Calculated properties

formula & symmetry & system & method & theoretical band gap [eV] & measured \\
\hline
SrCaMgPSb & Cmc2_1 & - & DD-r2SCANH & 1.8 & - \\
Ti3Os intermetallic & Immm & - & HSE06 & 0.0 & - \\
Pt3Au6ZnHg2 & Cmm2 & +1% biaxial strain in the (100) plane & HSE06 & 0.0 & - \\
LaTe2 & C2/m & -0.75% uniaxial strain along [100] & LDA+SOC & 0.5 & - \\
ordered InTe0.5S0.5 & Pmn2_1 & +1% uniaxial strain along [001] & B3LYP & 2.0 & - \\
ordered RbAuSe0.5Te0.25S0.25 & Imm2 & - & LDA & 1.5 & - \\
CrNiAuPd intermetallic & Pmmm & - & LDA & 0.0 & - \\
Lu3AsS2 & P-3m1 & - & PBEsol & 0.0 & - \\
AgCd intermetallic & P4/mmm & - & LDA (VWN) & 0.0 & AgCd (Pm-3m): band gap = 0 eV (metallic, no gap) \\
strontium copper oxide (Sr2CuO3) & Immm & +2.4% biaxial strain in the (001) plane, other dimensions held & HSE06 & 0.0 & unstrained Sr2CuO3 (Immm): optical gap = 1.5 eV (roughly, the absorption edge, at an unstated temperature) \\
Ta2RhPd intermetallic & P4/mmm & - & HSE06 & 0.0 & - \\
ordered In0.5Al0.5N & Pmn2_1 & +1.6% uniaxial strain along [010], other dimensions held & r2SCAN+D3(BJ) & 1.4 & In0.5Al0.5N (alloy, wurtzite, P63mc): optical gap = 2.56 eV (film, sputtered on sapphire, degenerate n-type 10^20-10^21 cm-3, Burstein-Moss shifted) \\
TiSi3C4 & R3m & - & HSEsol & 1.8 & - \\
TiP2O6F2 & P-3m1 & +0.75% biaxial strain in the (0001) plane & DD-RSH-CAM & 6.6 & - \\
ordered CuIn0.5Ga0.5O2 & Pnnm & - & B1WC & 1.9 & - \\
magnesium gallium selenide (MgGa2Se4) & R-3m & on the lattice of MgAl2Se4 & HSE06+D3 & 1.4 & unstrained MgGa2Se4 (R-3m): band gap = 2.2 eV (290 K, optical absorption) \\
InGa5BSb7 & R3m & - & HSE06 & 0.0 & - \\
Fe3Zn & P4/mmm & - & HSE06 & 0.0 & - \\
In2NAs & P3m1 & +1.5% biaxial strain in the (10-10) plane & HSE06 & 0.0 & - \\
In3AlP2Sb2 & Cm & - & HSE06 & 0.8 & - \\
TaRuRhCu & Pmmm & - & HSE06 & 0.0 & - \\
body-centered cubic Mo & - & +1.6% biaxial strain in the (111) plane & PBEsol & 0.0 & unstrained Mo (Im-3m): band gap = 0 eV (a metal, no gap) \\
ordered Hf0.5Zr0.5Ta2 & F-43m & - & LDA & 0.0 & - \\
AlBN2 & P3m1 & +1% biaxial strain in the (0001) plane & HSE06 & 5.8 & - \\
orthorhombic FeS2 & - & -0.75% biaxial strain in the (001) plane & LMBJ & 1.9 & - \\
HfPtS2Se2 & P-3m1 & - & LDA & 0.0 & - \\
wurtzite CdS & P6_3mc & +1% uniaxial strain along [0001] & HSE06 & 2.0 & unstrained CdS (greenockite, P63mc): band gap = 2.4 eV \\
Ba2Ag5BiSe5S & Cm & - & DD-RSH-CAM+SOC & 1.4 & - \\
calcium tin oxide (CaSnO2) & Pmmn & - & HSE06 & 1.2 & - \\
Li2LuO6Cl & R-3 & at 8 GPa & vdW-DF2 & 0.8 & - \\
Zr2NTe & P6_3/mmc & - & HSE06 & 0.0 & - \\
ordered Cd0.5Hg0.25Zn0.25S & Amm2 & - & PBEsol0 & 2.3 & - \\